Calculated properties

Formula, Symmetry, System, lab value, Theory, V/N [A^3/atom]
Bi1 Cs1 Cu1 Li1, P-3m1, -, -, r²SCAN+rVV10, 33.0
Ag, P-3m1, -, Ag (Fm-3m): volume = 16.87 Å³/atom (diffraction), r²SCAN+rVV10, 17.5
Ta7TlTe2, P4/mmm, -, -, r²SCAN+rVV10, 21.3
Co8 O32 Os1 S7, P1, -, -, r²SCAN+U, 11.3
Ag15 Al7 Ga8 La1 Li1 Se32, P2, -, -, HSEsol, 24.4
Al1 Co1 Fe2 Ti2, P3m1, -, -, r²SCAN, 12.2
Po1 S2, P-3m1, -, -, rev-vdW-DF2, 26.1
Ba6 Bi2 Ni1, Amm2, -, -, r²SCAN, 42.6
Ca4AgTe5, I4/m, -, -, r²SCAN, 31.3
Bi1 O40 Rh1 Sn14 Ti4, P1, -, -, r²SCANh, 11.7
C2 Nb1 V1, R-3m, -, -, r²SCAN, 10.1
MgGaBO4, Imma, -, -, r²SCAN, 8.3
MgSO4, R-3c, -, "MgSO4 (Pnma): volume = 11.30 Å³/atom (4 K, diffraction)", r²SCAN, 12.1
Co14 Li1 Ni6, P-3m1, -, -, r²SCAN, 10.7
Al1 Be1 Mg1 P5 Si2, P1, -, -, HSE06, 19.1
F8 Fe8 Mg4 O32 S7 Se1, P1, -, -, r²SCAN+U, 12.2
H4 Hg1 Rb2, Cmcm, -, -, r²SCANh, 21.6
Ag1 I12 K5 Pb3, P2/m, -, -, HSEsol, 44.8
O8 S2 Sn1, P2_1/c, -, -, r²SCAN, 13.1
Al7 Os5 Zn1, I4mm, -, -, r²SCAN, 13.7
Al3 Ga6 In1 Mg5 Te20, C2, -, -, r²SCAN, 33.1
Al2 Ba1 Ir2 O7, P6_3/m, -, -, HSE06, 12.9
RbMo2HgSb5, I4/mcm, -, -, r²SCAN, 28.6
Be2 S1 Se1, I-42d, -, -, HSE06, 15.6
Al2 Cu1 Se4, I-42m, -, -, r²SCAN, 23.4
Fe3 Si2 Y1, P6/mmm, -, -, r²SCAN, 14.3
Bi4 H1 Lu4 Na8 Te16, C2/m, non-spin-polarized, -, r²SCAN+rVV10, 30.3
Pb15RhS32, C2, -, -, HSE06, 23.8
Cd4 Ru3 Ta2, I4/mmm, -, -, r²SCAN, 17.9
Ir1 Mo1 Pd1, P2/m, -, -, r²SCAN, 14.8
Ba1 O3 Ru1, Pmn2_1, -, Ba1 O3 Ru1 (R-3m): volume = 13.78 Å³/atom (diffraction), r²SCANh, 14.7
Ca2 Cl14 O4 U3, P-1, -, -, r²SCAN+rVV10, 26.0